In the lab, GeSe (Pnma) shows a smallest direct gap of 1.52 eV (nanostructure, 4 layers, diffuse reflectance). At the LDA (VWN) level, a 2D form of α-germanium selenide (1 layer) shows a theoretical smallest valence-to-conduction band gap at the same k-point of 1.075 eV. When bulk GaSe (hexagonal layered) is measured, the smallest direct gap is 2.2 eV. According to HSE06@PBE, a 2D form of monoclinic gallium selenide (space group C2/m, no. 12) (1 layer) has a theoretical smallest valence-to-conduction band gap at the same k-point of 2.944 eV.